Simulation summary

r²SCAN0 gives Ca5B3O9F [Cm, #8] a calculated lowest direct bandgap of 7.12 eV.

BEEF-vdW gives YbNaP2S6 [P-1, #2] a mean atomic volume of 23.7 Å³ per atom.

revTPSS predicts that brucite Mg(OH)2 [P-3m1] has a single-crystal elastic constant C33 of 53.2 GPa, a single-crystal elastic constant C44 of 26.2 GPa and a single-crystal elastic constant C66 of 56.7 GPa. In experiments on it, the C33 is 46.3 GPa (brucite, trigonal, single crystal, 300 K, Brillouin scattering) and the C44 is 21.7 GPa (brucite, trigonal, single crystal, 300 K, Brillouin scattering).

HSEsol predicts that BiNaCs2Cl6 [Fm-3m, #225] has a calculated bandgap of 4.61 eV. In experiments on it, the optical gap is 3.1 eV (powder, diffuse reflectance).

optB86b-vdW predicts that inverse spinel Ga2CoO4 [Imma, #74] has a lattice constant a of 5.728 angstrom, a cell parameter along the b axis of 5.980 angstrom and a lattice parameter c of 8.462 angstrom.

PBEsol gives Au3Y [Pmmn, #59] a formation energy of -0.73 eV per atom.

r²SCAN+D4 predicts that cryolite (AlNa3F6) has a formation energy of -3.42 eV per atom. When it is measured, the formation enthalpy is -758 kcal/mol (298 K).

G0W0@r²SCAN, plus r²SCAN's shift by spin-orbit coupling predicts that Pb3O4 [P42/mbc, #135] (on the r2SCAN structure) has a calculated lowest direct bandgap of 2.53 eV.

r²SCAN0 predicts that MnPSe3 [R-3, #148] has a spin moment at the Mn site of 4.57 Bohr magnetons. Experimentally, MnPSe3 (R-3) has an ordered moment of 3.6 μB (for Mn, 1.5 K, neutron powder diffraction).

HSE06 predicts that V2NaO4 [C2/c, #15] has a formation energy of -2.49 eV per atom.

BLYP gives Sr2Bi2O5 [Pnma] a lattice constant a of 15.362 angstrom, a cell parameter along the b axis of 6.274 angstrom and a lattice parameter c of 7.838 angstrom. As measured, it has a = 14.307 Å (powder XRD, on the paper's own axes).

vdW-DF3-opt2 predicts that rock-salt HfC [Fm-3m] has a formation energy of -1.02 eV per atom. As measured, HfC (Fm-3m) has a formation enthalpy of -230.3 kJ/mol (B1, 298 K).

r²SCAN+D4 gives ZnGd2BaO5 [Pnma, #62] a calculated lowest direct bandgap of 3.48 eV.

PBE+D3 predicts that Nb3KO8 [Cmcm, #63] (remark: the highest of several in any direction) has a zone-centre longitudinal optic mode frequency of 978 cm^-1.

HSE06+D3 gives Lu2O3 [Ia-3] a calculated lowest direct bandgap of 5.41 eV. When it is measured, the band gap is 5.5 eV.

SCAN gives Rh2Si [Pnma, #62] a magnetic moment of 0.00 μ_B/atom.

MS2 gives Cr [Im-3m, #229] (remark: in its own antiferromagnetic order) a magnetic moment of 0.00 μ_B/atom.

revPBE gives PbVO3Cl [Pnma] (remark: it relaxed far from the starting structure) a lattice constant a of 12.235 angstrom, a cell parameter along the b axis of 5.350 angstrom and a lattice parameter c of 8.358 angstrom. Experimentally, it has a = 10.03, b = 5.273, c = 7.173 Å (295 K, powder X-ray diffraction, on the paper's own axes).

vdW-DF-cx predicts that Cs2KMnF6 [Fm-3m] has a magnetic moment of 0.40 μ_B/atom.

optB88-vdW predicts that matlockite-type BaClF has a mean atomic volume of 23.2 Å³ per atom. As measured, it has a volume of 23.56 Å³/atom (diffraction).

optB86b-vdW predicts that zinc blende BeSe has a calculated lowest direct bandgap of 4.26 eV. In experiments on BeSe (F-43m), the smallest direct gap is 5.5 eV (zincblende, direct gap at zone centre).

revPBE+D3 predicts that scheelite-type WBaO4 has a calculated bandgap of 4.76 eV.

optB88-vdW predicts that diamond cubic Si has a zone-center TO phonon frequency of 503 cm^-1 and a zone-centre longitudinal optic mode frequency of 503 cm^-1. Experiment gives Si (Fd-3m) a zone-centre TO phonon of 521 cm⁻¹ (diamond, 298 K, Raman scattering) and a zone-centre LO phonon of 15.69 THz, or 523.4 cm⁻¹ (diamond).

r²SCAN+rVV10 with independent particles and HSE06's gap, where absorption reaches 1 per μm predicts that α-InCl [P213, #198] (on the r2SCAN+rVV10 structure) has a calculated optical bandgap (Eg^opt) of 2.62 eV.